DFT results

Compound	Space group	Method	Remark	Result	measured
CCoTS	I-42m	revPBE+D3	D3 may have made this false	volume 18.6 Å³ per atom	volume = 19.63 Å³/atom (diffraction)
EuF3	Pnma	BLYP	-	spin moment of Eu 5.87 μB	-